Computed values

compound & symmetry & system & method & remark & volume [A^3/atom] & measured \\
\hline
BaSrSn2N4 & I-4 & 1 + 1 superlattice & PBEsol & - & 17.5 & - \\
CoPdMnNi & P3m1 & superlattice period 3 + 3 & PBEsol & doubtful & 11.6 & - \\
YLuGe2 & Pbcm & 2 + 2 superlattice & HSE06 & - & 22.0 & - \\
Ag4SbBi & F-43m & - & r2SCAN+D3(BJ)-ATM & - & 20.9 & - \\
PdPtGe & P6$_{3}$mc & - & r²SCAN & - & 16.0 & - \\
rocksalt indium(III) phosphide & Fm$\bar{3}$m & - & LDA & - & 20.3 & InP (F-43m): volume = 25.41 Å³/atom (diffraction) \\
CaCo2SiGe & I4mm & - & r²SCAN & - & 15.4 & - \\
ordered TiFe$_{2}$Al$_{0.5}$Ga$_{0.5}$ & P4/mmm & superlattice period 1 + 1 & PBEsol & - & 12.0 & - \\
ordered GeAs$_{0.5}$P$_{0.5}$ & Amm2 & superlattice period 1 + 1 & WC & - & 18.9 & - \\
Fe$_{2}$CoAl$_{2}$Ga$_{2}$ & Fmmm & superlattice period 1 + 1 & r²SCAN & - & 12.8 & - \\
cobalt disilicide (CoSi$_{2}$) & I4/mcm & - & r²SCAN & - & 11.8 & CoSi2 (Fm-3m): volume = 12.87 Å³/atom (diffraction) \\
ordered CuAl$_{0.5}$Ga$_{0.5}$Te$_{2}$ & Pc & superlattice period 2 + 2 & r²SCAN & - & 27.4 & - \\
La2Ni2SnSiN2 & P4mm & 1 + 1 superlattice & r²SCAN & - & 16.7 & - \\
Rb$_{2}$CuP & Cmcm & - & PET-OMAD-S (machine-learned potential) & - & 28.3 & - \\
TaNbS & P4mm & 1 + 1 superlattice & r2SCAN+D3(BJ) & - & 16.8 & - \\
Pt$_{2}$B & P6$_{3}$/mmc & - & LDA & - & 12.4 & - \\
HfTiAg2 & Pmm2 & 3 + 3 superlattice & MACE-MPA-0 (machine-learned potential) & - & 18.4 & - \\
Pt$_{2}$Mg$_{3}$Ag$_{3}$ & R$\bar{3}$m & superlattice period 1 + 1 & TM & - & 16.4 & - \\
Pt$_{4}$CoNi & P4/nmm & superlattice period 2 + 2 & LDA & - & 13.3 & - \\
La$_{2}$VWN$_{4}$ & Pmma & superlattice period 2 + 2 & PET-OMat-S (machine-learned potential) & - & 14.1 & - \\
Pt$_{3}$Mg$_{2}$In & P4/mmm & - & r2SCAN+D3(BJ)-ATM & - & 16.2 & - \\
BaSrAu$_{3}$Al$_{4}$As & Pmm2 & superlattice period 1 + 1 & PBEsol & - & 21.5 & - \\
CsScTe2 & R-3m & - & r2SCAN+D3(BJ) & - & 35.5 & - \\
ordered Hf$_{0.5}$Ti$_{0.5}$Fe$_{2}$Al & P4/nmm & superlattice period 2 + 2 & PET-OMat-S (machine-learned potential) & - & 13.0 & - \\